{"compound": "NpRu2Si2", "space_group": "I4/mmm", "method": "DFT (r2SCAN)", "largest atomic moment [μB]": 3.61, "magnetisation [T]": 0.00, "size of the spin polarisation at Fermi level [%]": 0.0, "lead of parallel spins over the best other order [meV per magnetic atom]": -95, "experiment": "ordered moment = 1.5 μB (for Np)"}
{"compound": "Fe3IrN", "space_group": "Pm-3m", "method": "DFT (r2SCAN)", "largest atomic moment [μB]": 2.69, "magnetisation [T]": 1.95, "size of the spin polarisation at Fermi level [%]": 73, "lead of parallel spins over the best other order [meV per magnetic atom]": 54}
{"compound": "MnFeAlSn", "space_group": "I-4m2", "method": "DFT (r2SCAN)", "largest atomic moment [μB]": 3.36, "magnetisation [T]": 0.00, "size of the spin polarisation at Fermi level [%]": 0.0, "lead of parallel spins over the best other order [meV per magnetic atom]": -87.5}
{"compound": "NiFe3O6", "space_group": "Cm", "method": "r2SCAN+U", "largest atomic moment [μB]": 3.90, "magnetisation [T]": 0.21, "lead of parallel spins over the best other order [meV per magnetic atom]": -247}
{"compound": "Eu2IF3", "space_group": "P63/mmc", "method": "r2SCAN+rVV10", "largest atomic moment [μB]": 6.74, "magnetisation [T]": 1.40, "lead of parallel spins over the best other order [meV per magnetic atom]": 1}
{"compound": "Cs2AgAs2O7", "space_group": "Cm", "method": "DFT (r2SCAN)", "largest atomic moment [μB]": 0.44, "magnetisation [T]": 0.00}
{"compound": "KLiNi2O4", "space_group": "Cmcm", "method": "r2SCAN+U", "largest atomic moment [μB]": 1.00, "magnetisation [T]": 0.00, "lead of parallel spins over the best other order [meV per magnetic atom]": -6}
{"compound": "NaSc2Ti2O4", "space_group": "P-3m1", "method": "DFT (r2SCAN)", "remark": "the magnetic order is undecided", "largest atomic moment [μB]": 0.13, "magnetisation [T]": 0.05, "size of the spin polarisation at Fermi level [%]": 18, "lead of parallel spins over the best other order [meV per magnetic atom]": 1.3}
{"compound": "BeMnCl4", "space_group": "Cmcm", "method": "r2SCAN+rVV10", "largest atomic moment [μB]": 4.40, "magnetisation [T]": 0.00, "lead of parallel spins over the best other order [meV per magnetic atom]": -5}
{"compound": "CsNiFeF6", "space_group": "P-4m2", "method": "r2SCAN+U", "largest atomic moment [μB]": 4.02, "magnetisation [T]": 0.00, "lead of parallel spins over the best other order [meV per magnetic atom]": -43}
{"compound": "LiCoN", "space_group": "P21/c", "method": "r2SCAN+rVV10", "largest atomic moment [μB]": 1.31, "magnetisation [T]": 0.00, "lead of parallel spins over the best other order [meV per magnetic atom]": -81}
{"compound": "EuOs4B4", "space_group": "P42/nmc", "method": "DFT (r2SCAN)", "largest atomic moment [μB]": 6.49, "magnetisation [T]": 0.00, "size of the spin polarisation at Fermi level [%]": 0.0, "lead of parallel spins over the best other order [meV per magnetic atom]": -6}
{"compound": "molybdenum trifluoride", "space_group": "P4/mmm", "method": "DFT (r2SCAN)", "largest atomic moment [μB]": 1.17, "magnetisation [T]": 0.00, "lead of parallel spins over the best other order [meV per magnetic atom]": -192.1, "experiment": "MoF3 (distorted ReO3 type, R-3c): ordered moment = 3 μB (for Mo)"}
{"compound": "NaCa2N6", "space_group": "Immm", "method": "DFT (r2SCAN)", "largest atomic moment [μB]": 0.20, "magnetisation [T]": 0.00, "size of the spin polarisation at Fermi level [%]": 0.0, "lead of parallel spins over the best other order [meV per magnetic atom]": -24}
{"compound": "chromium oxybromide", "space_group": "Pmmn", "method": "r2SCAN+U+rVV10", "remark": "the magnetic order is undecided", "largest atomic moment [μB]": 2.47, "magnetisation [T]": 0.67, "lead of parallel spins over the best other order [meV per magnetic atom]": 0.0}
{"compound": "Cu4Mn3O8", "space_group": "R-3m", "method": "DFT-PBE", "largest atomic moment [μB]": 2.41, "magnetisation [T]": 0.00, "lead of parallel spins over the best other order [meV per magnetic atom]": -7}